| formula | symmetry | system | theory | remark | result | expt. |
|---|---|---|---|---|---|---|
| SnGe₂Si₃N₈ | Pm | uniaxially strained by +1% along [010] | PET-OMat-S (machine-learned potential) | - | volume per atom 12 Å^3/atom | - |
| SiC (carborundum) | P3m1 | - | DFT-PBEsol | - | CBM effective mass 0.35 mₑ | SiC (phase not stated): electron mass = 0.6 m_e |
| WRuCN | Pmn2₁ | - | PET-MAD-S 1.6 (machine-learned potential) | - | bulk modulus B 273 GPa | - |
| Sn₂SrSi₂ | P-3m1 | - | MACE-MPA-0 (machine-learned potential) | - | formation energy from the elements -0.1 eV/atom | - |
| MgCu2SiO4 | P-3m1 | - | DFT-PBE | - | volume per atom 11 Å^3/atom | - |
| Ba6ZrSnO2 | P4/mmm | - | PET-MAD-S 1.6 (machine-learned potential) | - | volume per atom 33 Å^3/atom | - |
| ZnCdSSe | P3m1 | +1.5% (11-20) biaxial strain | GLLB-SC | - | hole effective mass (harmonic mean over directions) 0.406 mₑ | - |
| PdPtCo₂Si₂ | P-4m2 | uniaxially strained by +4.5% along [001] | DFT-PBE | - | density of states N(E) averaged over approximately E_F ± 0.2 eV 0.547 states/eV per atom; strain energy 19.88 meV per atom; axial stress under uniaxial loading (tensile positive) 10.05 GPa | - |
| MoTiLi₂O₆ | Pmm2 | - | CHGNet 0.3.0 (machine-learned potential) | doubtful: it relaxed to a cell whose proportions differ from the given one's by over 8% | frequency of the lowest Γ-point optical mode (negative values denote imaginary frequencies) 78.13 1/cm | - |
| MnSbSe₂I | C2/m | ISPIN = 1 | DFT-PBE | - | volume per atom 24 Å^3/atom | MnSbSe2I (C2/m): volume = 27.15 Å³/atom (153 K, diffraction) |
| Ga5P2As3 | Imm2 | +2% uniaxial strain along [010] | HSE06@PBE | - | calculated minimum vertical band gap 1.654 eV | unstrained GaAs0.6P0.4 (alloy, F-43m): band gap = 1.91 eV (300 K) |
| NbSiAs | P4/nmm | - | DFT (r2SCAN) | without LO-TO splitting | maximum zone-center phonon frequency (no LO-TO splitting) 413 1/cm | - |
| Mg2Co3Pd3C2 | P-4m2 | - | DFT-PBEsol | - | volume per atom 12 Å^3/atom | - |
| Hf2SSe3 | P3m1 | - | PBE+D3(BJ) | - | volume per atom 24 Å^3/atom | - |
| AlTiN₂ | R3m | - | rev-vdW-DF2 | - | density of states N(E) averaged over approximately E_F ± 0.2 eV 0.478 states/eV per atom; mean Fermi velocity ⟨v_F⟩ 2.382 10⁵ m/s | - |
| Ag2B | P42/mnm | - | SCAN | - | density of states N(E) averaged over approximately E_F ± 0.2 eV 0.346 states/eV per atom | - |
| GeS (germanium(II) sulfide) | R3m | - | HSE06+SOC | - | calculated minimum vertical band gap 0.724 eV | GeS (Pnma): smallest direct gap = 1.7 eV (single crystal, 20 K, photoreflectance) |
| InGaAlP3 | Cc | - | GFN1-xTB (tight binding) | - | volume per atom 23 Å^3/atom | - |
| CdZn5STe5 | P3m1 | - | Stillinger-Weber (force field) | - | elastic constant C44 21.43 GPa; ν (Hill average) 0.327; longitudinal sound speed in the polycrystalline material 3.957 km/s; polycrystalline shear wave velocity 2.007 km/s; θ_D^el 221.7 K | - |
| HfSSe | P3m1 | -3.6% biaxial strain in the (0001) plane, other dimensions held | MACE-MPA-0+D3(BJ) (machine-learned potential) | - | frequency of the lowest Γ-point optical mode (negative values denote imaginary frequencies) 137.9 1/cm | - |
| Sn₃TiS₄Se₄ | P3m1 | uniaxially strained by -1% along [0001] | PBE+D3(BJ) | - | strain energy 0.394 meV per atom; axial stress under uniaxial loading (tensile positive) -0.347 GPa | - |
| FeMn | P4/mmm | uniaxially strained by +0.8% along [001] | DFT-PBEsol | doubtful; without LO-TO splitting | maximum zone-center phonon frequency (no LO-TO splitting) 171 1/cm | - |
| ThSbTe | P4/nmm | ε_biax = +1.5% in the (001) plane, all other strains zero | DFT (LDA) | - | density of states N(E) averaged over approximately E_F ± 0.2 eV 0.461 states/eV per atom | - |
| Si₄Ge₃Sn | R3m | - | PET-MAD-S 1.6 (machine-learned potential) | - | volume per atom 23 Å^3/atom | - |
| KCaCO3F | P-6m2 | -3.6% biaxial strain in the (0001) plane, other dimensions held | HSE06@PBE | - | calculated minimum vertical band gap 6.364 eV | - |
| PbMnNb | P-62m | at the lattice parameters of NbMnGe | vdW-DF-cx | - | magnetic moment per atom 0.2 Bohr magnetons per atom | - |
| Sn₂CuAuNi₄ | R-3m | - | DFT (LDA) | - | cell parameter a 4.194 angstrom; lattice parameter c 20.76 angstrom; mass per unit volume 11.54 g/cm^3; avg. NN distance r_NN 2.509 angstrom; smallest first-neighbour distance of gold 2.614 angstrom; longest Au–neighbour distance in the first coordination sphere 2.991 angstrom | - |
| Gd₂CuO₄ (gadolinium copper oxide) | I4/mmm | - | DFT-PBE | doubtful | density of states N(E) averaged over approximately E_F ± 0.2 eV 0.109 states/eV per atom; spin polarization around the Fermi energy 8.87 % | - |
| MoW | R-3m | - | DFT-PBEsol | - | formation energy from the elements 0.4 eV/atom | - |
| GeSe₂ (germanium(IV) selenide) | P-3m1 | - | DFT (LDA) | - | frequency of the lowest Γ-point optical mode (negative values denote imaginary frequencies) 127.7 1/cm | - |
| FeInO₃ | R-3 | - | WC | - | calculated minimum vertical band gap 0.808 eV | - |
| Rb5CuSe3 | P-62m | +2% biaxial strain in the (11-20) plane | hybrid DFT (HSE06) | - | calculated VBM–CBM gap 1.2 eV | - |